PBE predicts that TiNb (R-3m) (remark: doubtful: it includes the strain energy of another functional's geometry) has a total-energy difference E − E(ordered Cmmm) of 11.79 meV/atom. MACE-MPA-0 (machine-learned potential) gives Co₂NiSi₆ (I4/mmm, No. 139) a cell volume per atom of 13.1 A^3/atom. GW (G0W0 from PBEsol) predicts that SiGe (P3m1, No. 156) (pressure: 2 GPa) has a calculated electronic band gap of 0.80 eV. Measurements on Si0.5Ge0.5 (alloy, amorphous) find an optical gap of 1.45 eV (film, hydrogenated a-Si,Ge:H, about 50 at.% Ge, glow discharge, Tauc plot). PBEsol gives CsCu₃HfSe₄ (P4̄3m, No. 215) a cell volume per atom of 28.1 A^3/atom. r2SCAN+rVV10 predicts that a freestanding sheet of tungsten sulfide selenide (remark: doubtful) has an ionization potential of 5.31 eV. rev-vdW-DF2 gives Ag₃Zn (Pm3̄m, No. 221) (remark: without LO-TO splitting) an ω_max(Γ) of 168 1/cm. vdW-DF-cx gives tungsten(IV) sulfide (P6₃/mmc, No. 194) ((0001) biaxial strain, ε = +3.6%) a calculated electronic band gap of 0.57 eV. Experimentally, unstrained WS2 (2H, P63/mmc) has a band gap of 1.3 eV (bulk). PBEsol predicts that GaAl₃Sb₄ (Cc, No. 9) has a directional harmonic mean hole mass ⟨1/m_h*⟩⁻¹ of 0.132 m₀. PBEsol predicts that GeSi₃ (P3m1, No. 156) has a lowest q = 0 optical phonon frequency ν_opt (minus sign if imaginary) of 80.40 1/cm. SevenNet-0 (machine-learned potential) gives RuIrNiSi₆ (I4mm, No. 107) a single-crystal elastic constant C44 of 22.29 GPa. PET-OMat-S (machine-learned potential) predicts that hexagonal boron nitride (remark: doubtful: it includes the strain energy of another functional's geometry) has an E_form of -1.31 eV atom⁻¹. Experiment gives it a formation enthalpy of -60.2 kcal/mol (hexagonal, 298 K, fluorine combustion calorimetry). GW (G0W0 from PBEsol) gives cubic perovskite lanthanum aluminium oxide (+2.25% shear deformation between [001] and [110]) a calculated electronic band gap of 4.80 eV. In the lab, unstrained LaAlO3 (perovskite) shows a band gap of 5.6 eV (d-state bandgap). PBE gives zirconium titanate (Pmn2₁, No. 31) a calculated min. direct gap of 2.161 eV. When ZrTiO4 (alloy, Pbcn) is measured, the band gap is 3.65 eV (diffuse reflectance at room temperature). PBE gives Ba₂SrZr₃O₉ (Cmmm, No. 65) a cell volume per atom of 15.1 A^3/atom. PBEsol predicts that InGaAs₂ (P3m1, No. 156) has a Hill-averaged shear modulus G_H of 31.16 GPa, a VRH-averaged elastic modulus E of 79.75 GPa, a single-crystal elastic constant C11 of 103.0 GPa, a single-crystal elastic constant C12 of 41.92 GPa, a single-crystal elastic constant C13 of 31.20 GPa and a single-crystal elastic constant C33 of 129.5 GPa. PW91 gives BaZrS3 (P3m1) a directional harmonic mean hole mass ⟨1/m_h*⟩⁻¹ of 0.927 m₀. Stillinger-Weber (force field) gives CdHgZnSe₃ (P3m1, No. 156) a bulk modulus of 57 GPa. rev-vdW-DF2 predicts that WMoS₂Te₂ (P6̄m2, No. 187) (+1.8% shear deformation between [112̄0] and [11̄00]) has an energy difference ΔE with respect to the unstrained lattice of 0.442 meV/atom and a σ_shear of 0.774 GPa. PBE predicts that TiMoSi₄ (F222, No. 22) has an E_form of -0.50 eV atom⁻¹. PBEsol predicts that L10 PtCo (remark: not the ground state; doubtful: the run may have ended in a false, metastable or unconverged electronic or spin state) has a cell volume per atom of 12.9 A^3/atom. When it is measured, the volume is 13.34 Å³/atom (diffraction). PBEsol gives Ag2LiCl2Br (P3m1) (+1.5% biaxial strain in the (0001) plane) an energy difference ΔE with respect to the unstrained lattice of 0.985 meV/atom and a mean in-plane stress (negative in compression) of 0.568 GPa. PBE gives Ca₂CuNiO₆ (P4/mmm, No. 123) (remark: doubtful) a largest local spin magnetic moment μ_spin of 0.262 Bohr magnetons. SevenNet-l3i5 (machine-learned potential) gives silver hydrogen difluoride (R3̄m, No. 166) a cell volume per atom of 14.9 A^3/atom. PET-OMat-S (machine-learned potential) gives Hg₂ZnTe₃ (C2, No. 5) (+2% biaxial strain parallel to (100), zero out-of-plane strain) a lowest q = 0 optical phonon frequency ν_opt (minus sign if imaginary) of 21.14 1/cm. SevenNet-0 (machine-learned potential) gives TiReGe (P6̄2m, No. 189) (remark: without LO-TO splitting) an ω_max(Γ) of 263 1/cm. PET-OMat-S (machine-learned potential) predicts that GaCo6InN2 (P4/mmm) has a bulk modulus of 187 GPa. PET-OMat-S (machine-learned potential) predicts that TaNb3 (Fm-3m) (remark: without LO-TO splitting) has an ω_max(Γ) of 204 1/cm. AM05 predicts that fluorite cadmium difluoride (Fm3̄m, No. 225) ((111) biaxial strain, ε = +2%) has a calculated min. direct gap of 3.285 eV. In the lab, unstrained CdF2 (Fm-3m) shows a smallest direct gap of 8.7 eV. PBEsol predicts that magnetite (Fe3O4) (Fd-3m) (-2% uniaxial strain along [001]) has a DOS within ~0.4 eV of E_F of 0.500 states/eV per atom, a spin polarisation of the electronic states near the Fermi level of -63.75 %, a largest local spin magnetic moment μ_spin of 3.471 Bohr magnetons, an energy difference ΔE with respect to the unstrained lattice of 1.691 meV/atom and a stress along the uniaxial loading direction (positive for tension) of -2.595 GPa. Measurements on unstrained Fe3O4 (Fd-3m) find an ordered moment of 4 μB (powder, for Fe, 298 K, A (tetrahedral) site, room temperature uncertain). MACE-MPA-0 (machine-learned potential) predicts that ScAlCO (P6₃mc, No. 186) has an E_form of -1.81 eV atom⁻¹. r2SCAN+D3(BJ)-ATM gives SnGeSi₂O₈ (Pm, No. 6) ((001) biaxial strain, ε = -0.75%) an electron effective mass of 0.38 m₀. PBEsol predicts that LaYS3 (P3m1) (+1% uniaxial strain along [11-20], other dimensions held) (remark: without LO-TO splitting) has an ω_max(Γ) of 284 1/cm.